Computed values

At the GGA-PBEsol level, InSnSb [P3m1] (-0.75% uniaxial strain along [0001]) shows a wavenumber of the lowest-lying optical phonon at the Brillouin zone centre (negative if imaginary) of 85.88 1/cm. At the MS2 level, B4PAs2Sb [R3m, rhombohedral] shows a me* of 0.31 m0. At the r²SCAN level, Ir4Bi3SbP4 [P1] shows a harmonic average of the effective mass of holes over crystal directions of 0.400 m0, a maximum phonon frequency at Γ (simulation cell) of 458.4 1/cm and a formation energy referenced to the P21/c phases of IrSbP and IrBiP of 6.501 meV atom⁻¹. At the HSE level, MnSiO3 (manganese(II) metasilicate) [R-3, rhombohedral] shows a V/N of 9.5 Å3/atom. Measurements on MnSiO3 (P-1) find a volume of 11.60 Å³/atom (diffraction).